Simulation summary

ordered Ba0.5Sr0.5NbO3 (No. 225) / SevenNet-l3i5 (machine-learned potential) / cell volume per atom: 14.0 A^3/atom
intermetallic Ni2AuBi (No. 225) / MACE-MPA-0 (machine-learned potential) / cell volume per atom: 16.5 A^3/atom
alpha-SnO (P4/nmm) / PBE+D3(BJ) / cell volume per atom: 17.3 A^3/atom; vs expt.: volume 18.13 Å³/atom (296 K, diffraction)
Mo2WS9 (molybdenum tungsten sulfide) (No. 164) / PBE+U / cell volume per atom: 25.7 A^3/atom
tetradymite-type Sb2SeTe2, +3.6% uniaxial strain along [0001] / r2SCAN+D3(BJ) / cell volume per atom: 31.6 A^3/atom; vs expt.: unstrained Sb2SeTe2 (R-3m): volume 30.32 Å³/atom (302 K, diffraction)
Bi (Im-3m) / PBEsol / cell volume per atom: 30.0 A^3/atom; vs expt.: Bi (R-3m): volume 35.39 Å³/atom (diffraction)
boron arsenide (BAs) (No. 194), -3% biaxial strain in the (0001) plane / LDA / cell volume per atom: 16.4 A^3/atom; vs expt.: unstrained BAs (F-43m): volume 13.63 Å³/atom (diffraction)
Sn2PtSe6 (P-3m1), at 3 GPa / rev-vdW-DF2 / cell volume per atom: 23.2 A^3/atom
indium monosulfide (InS) (No. 194) / LDA / cell volume per atom: 25.0 A^3/atom; vs expt.: InS (Pnnm): volume 23.29 Å³/atom (diffraction)
InSc2BN4 (No. 156) / PBE / cell volume per atom: 13.1 A^3/atom
Hf2Zr2NbC3N2 (No. 44) / PET-OMat-S (machine-learned potential) / cell volume per atom: 12.2 A^3/atom
β-HgS (F-43m) / PET-OMat-S (machine-learned potential) / cell volume per atom: 27.0 A^3/atom; vs expt.: volume 25.05 Å³/atom (diffraction)
alpha-lanthanum dicarbide / r2SCAN / cell volume per atom: 17.1 A^3/atom; vs expt.: volume 16.95 Å³/atom (diffraction)
AuCu3-type LuGa3, +4.5% uniaxial strain along [111] / PBE / cell volume per atom: 19.2 A^3/atom; vs expt.: unstrained LuGa3 (Pm-3m): volume 18.11 Å³/atom (diffraction)
HfTiCSi (No. 31), +1.2% biaxial strain in the (001) plane / PET-OMAD-S (machine-learned potential) / cell volume per atom: 13.4 A^3/atom
Nd2NiO4 (neodymium nickel oxide) (No. 139) / PBE / cell volume per atom: 13.0 A^3/atom; vs expt.: volume 12.96 Å³/atom (diffraction)
intermetallic Mo2PtNi (No. 47) / vdW-DF-cx / cell volume per atom: 14.0 A^3/atom
ordered Cd0.5Hg0.25Zn0.25S (No. 156), P3m1 order with 30% unlike pairs / PET-OMat-S (machine-learned potential) / cell volume per atom: 24.8 A^3/atom
ScYAl2O6 (scandium yttrium aluminum oxide) (No. 164) / PBEsol / cell volume per atom: 11.0 A^3/atom
Ga6SbAs5 (P3m1), +4.5% biaxial strain in the (11-20) plane / SevenNet-l3i5 (machine-learned potential) / cell volume per atom: 26.2 A^3/atom
ordered Cd0.5Zn0.5S (No. 160), -2% biaxial strain in the (0001) plane / Stillinger-Weber (force field) / cell volume per atom: 21.6 A^3/atom
intermetallic TaTi2Al6 (No. 21) / r2SCAN / cell volume per atom: 16.6 A^3/atom
SnSi2O6 (C2), at 6 GPa / WC / cell volume per atom: 11.7 A^3/atom
ordered CoGe0.25Si0.75 (No. 146), -1% biaxial strain in the (0001) plane / PBE / cell volume per atom: 11.2 A^3/atom